[DFT (r2SCAN)] BaNbF6 (space group R-3m): first-order pressure coefficient of the electronic gap = -1.8 meV/GPa, calculated band gap volume deformation potential = 0.10 eV, calculated slope of the minimum direct gap vs. ln(V/V_0) = -0.07 eV, logarithmic volume derivative of the magnetic moment = 0.02, hydrostatic bulk modulus = 56.3 GPa
[r2SCAN+rVV10] SrYCuTe3 (space group Cmcm): first-order pressure coefficient of the electronic gap = -40.9 meV/GPa, calculated band gap volume deformation potential = 1.77 eV, calculated slope of the minimum direct gap vs. ln(V/V_0) = 0.81 eV, hydrostatic bulk modulus = 43.3 GPa
[DFT (r2SCAN)] post-aragonite barium carbonate: first-order pressure coefficient of the electronic gap = 20.5 meV/GPa, calculated band gap volume deformation potential = -1.28 eV, calculated slope of the minimum direct gap vs. ln(V/V_0) = -1.88 eV, hydrostatic bulk modulus = 62.7 GPa; vs measured: BaCO3 (Pnma): bulk modulus = 50.4 GPa (high-pressure X-ray diffraction)
[DFT (r2SCAN)] AgNb2O6 (space group P21/c): first-order pressure coefficient of the electronic gap = 9.8 meV/GPa, calculated band gap volume deformation potential = -1.40 eV, logarithmic volume derivative of the magnetic moment = 0.04, hydrostatic bulk modulus = 143 GPa